Simulation summary

Experiment gives CuFeO2 (R-3m) a saturation moment per atom of 1.25 μB (delafossite, rhombohedral, powder, in a saturating field, 8 K, pulsed-field magnetization).
Task: estimate the r²SCAN0 result for delafossite CuFeO2 [R-3m] (remark: in its own antiferromagnetic order).
Answer: net moment 0.00 μB per atom

Task: estimate the DFT-r2SCAN result for Zr3Nb2Ir3 [P63/mcm].
Answer: field gradient Vzz (Ir) -3.04 ×10²¹ V/m², field gradient's asymmetry (Ir) 0.88, quadrupole coupling size (Ir) 59.9 MHz and highest NQR line (Ir) 33.6 MHz

Task: estimate the r²SCAN+rVV10 result for Rb3KAu6S5 [P31m].
Answer: field gradient Vzz (Au) -53.2 ×10²¹ V/m², field gradient's asymmetry (Au) 0.11, quadrupole coupling size (Au) 704 MHz and highest NQR line (Au) 352 MHz

Q: What does r²SCAN+U give for Bi2CuIrO8 [Cmmm]?
A: The field gradient Vzz (Ir) is -16.7 ×10²¹ V/m², the field gradient's asymmetry (Ir) is 0.60, the quadrupole coupling size (Ir) is 330 MHz and the highest NQR line (Ir) is 175 MHz.

Task: estimate the r²SCAN+U+rVV10 result for K2Co(CO3)2·4H2O [P21/c] (T/K = 300).
Answer: median free path (heat carriers) 8.6 nm and median lifetime (heat carriers) 4.2 ps

Task: estimate the DFT-r2SCAN result for ZrWMn [Imma].
Answer: Curie Weiss temperature 78 K

Q: What does r²SCAN+rVV10 give for AuPS2 [Cm]?
A: The field gradient Vzz (Au) is 32.0 ×10²¹ V/m², the field gradient's asymmetry (Au) is 0.13, the quadrupole coupling size (Au) is 424 MHz and the highest NQR line (Au) is 213 MHz.

Q: What does r²SCAN+SOC give for Mn(BH4)2 [I41/acd]?
A: The magnetic anisotropy constant is -0.010 MJ/m³ and the magnetic anisotropy energy is -0.0058 meV per magnetic atom.

Task: estimate the r²SCAN+rVV10 result for the 193Ir Mössbauer spectrum of Ta2IrTe6 [C2/m].
Answer: quadrupole splitting (Ir) -1.87 mm/s, field gradient Vzz (Ir) -11.6 ×10²¹ V/m² and field gradient's asymmetry (Ir) 0.50

Q: What does DFT-r2SCAN give for a Nb3Rh/amorphous SiO2 gate stack (remark: a learned potential made the glass)?
A: The unrelaxed work of separation is 1.813 J/m².

Q: What does DFT-r2SCAN give for V3CrMn4 [P4/mmm] (remark: may be wrong, to judge by measurements)?
A: The mean field temperature is 3780 K, the Curie Weiss temperature is -6210 K, the magnon bandwidth is 890 meV, the spin wave stiffness is 15800 meV Å² and the exchange stiffness is 69 pJ/m.

Task: estimate the DFT-r2SCAN result for 193Ir Mössbauer spectroscopy of Zr2NiIr [Amm2].
Answer: quadrupole splitting (Ir) 3.71 mm/s, field gradient Vzz (Ir) 23.7 ×10²¹ V/m² and field gradient's asymmetry (Ir) 0.29